{"compound": "V13Fe3", "space_group": "Amm2", "method": "r2SCAN", "atomic volume [A^3/atom]": 12.7}
{"compound": "Ca2CuAg", "space_group": "P4/mmm", "method": "r2SCAN", "atomic volume [A^3/atom]": 23.5}
{"compound": "UC10O2N2H10Cl4", "space_group": "P-1", "method": "r2SCAN+rVV10", "atomic volume [A^3/atom]": 12.6, "measured": "volume = 13.16 Å³/atom (298 K, diffraction)"}
{"compound": "Rb4GeS4", "space_group": "P4_2/nmc", "method": "r2SCAN+rVV10", "atomic volume [A^3/atom]": 31.8}